HSE run on orthorhombic CsPbBr3 finished: calculated E_gap = 3.7 eV
GGA-PBEsol run on tetragonal Ni2CuGa (P4/mmm), on the lattice of Ni2CuSn finished: calculated E_gap = 0.0 eV
evGW@r²SCAN run on tetragonal Li2SrSnSe4 (I-42m) finished: calculated E_gap = 3.6 eV
HSE06+D3(BJ) run on trigonal In2GaSe2S (P3m1), +2.4% shear strain between [1-100] and [0001] finished: calculated E_gap = 1.4 eV
GGA-PBEsol run on In3SnBi (P21/m) finished: calculated E_gap = 0.0 eV
SOGGA run on Sn7Ge7Si2 (P3m1) finished: calculated E_gap = 0.0 eV
LDA run on GeSiO4 (Pmmm) finished: calculated E_gap = 2.9 eV
r²SCAN run on tetragonal Ba2VInAl2S8 (P-42m), on the lattice of Sr2VInAl2S8 finished: calculated E_gap = 1.1 eV
B1WC run on trigonal Ga2TeS (P-3m1), +1.6% uniaxial strain along [1-100] finished: calculated E_gap = 0.7 eV
GGA-PBEsol run on tetragonal Ti3Fe4Ga (P4/mmm), +3% biaxial strain in the (001) plane finished: calculated E_gap = 0.0 eV
LDA+U run on rhombohedral La2NiAlO6 (R-3), no spin finished: calculated E_gap = 0.0 eV
HSE run on orthorhombic Ga4SnSb2Te (Fmm2), +0.8% biaxial strain in the (001) plane finished: calculated E_gap = 0.3 eV
rev-vdW-DF2 run on monoclinic Mo3S4Se2 (Cm), -1.5% biaxial strain in the (001) plane finished: calculated E_gap = 0.8 eV
HSE run on VCuTe2 (P21/m), spins up-up-down-down finished: calculated E_gap = 0.0 eV
TASK run on hexagonal CaCdPH (P63mc), +2% biaxial strain in the (0001) plane, other dimensions held finished: calculated E_gap = 2.2 eV
revPBE0 run on monoclinic C2H9N4O4P (Cc) finished: calculated E_gap = 7.4 eV
DD-RSH-CAM run on trigonal Cd2Al2S2Se3 (P-3m1) finished: calculated E_gap = 1.9 eV
HSE run on Cu4As6N12O (I-43m), at 12 GPa finished: calculated E_gap = 0.0 eV
PBEsol+D3(BJ) run on trigonal Ca2Al2S5 (P-3m1), on the lattice of Ca2Al2Se5 finished: calculated E_gap = 1.2 eV
HSE run on monoclinic CuAgSc2S3Te (Cm), on the lattice of CuAgAl2S3Te finished: calculated E_gap = 1.5 eV
HSE06+D3 run on monoclinic RuO4 (C2/c), +1% biaxial strain in the (001) plane finished: calculated E_gap = 3.9 eV
LAK run on hexagonal Au2InBi2 (P63/mmc), at 8 GPa finished: calculated E_gap = 0.0 eV
HSE run on tetragonal Cu2CdGeTe4 (I-4), on the lattice of Cu2ZnGeTe4 finished: calculated E_gap = 0.5 eV
rVV10 run on tetragonal BaMn2Ge2 (I4/mmm), spins alternating (100) planes finished: calculated E_gap = 0.0 eV
HSE06+D3(BJ) run on rhombohedral SnSSe (R3m), on the lattice of WSSe finished: calculated E_gap = 0.0 eV [experimental value: SnSSe (alloy, P-3m1): band gap 1.59 eV (nanostructure, diffuse reflectance)]
HSE run on triclinic Cs2Ag2ZrSe4 (P1) finished: calculated E_gap = 2.1 eV
GW (G0W0@r²SCAN) run on tetragonal Be2ZnSe2Te (I-4m2) finished: calculated E_gap = 3.3 eV
GW (G0W0@PBEsol) run on 2H-CuAlO2 (P63/mmc) finished: calculated E_gap = 3.1 eV
TPSS run on tetragonal SrCaSn2O6 (P4/mmm) finished: calculated E_gap = 1.8 eV
WC run on trigonal TiNbNi2Zn2 (P-3m1), -0.75% biaxial strain in the (0001) plane finished: calculated E_gap = 0.0 eV
HSE run on YCO (C2/m) finished: calculated E_gap = 4.3 eV
GW (G0W0@HSE06) run on Sn4S3Se (Amm2), at 1.5 GPa finished: calculated E_gap = 0.5 eV [experimental value: SnS0.75Se0.25 (alloy, orthorhombic, Pnma): smallest direct gap 1.2 eV (film, UV-Vis transmission)]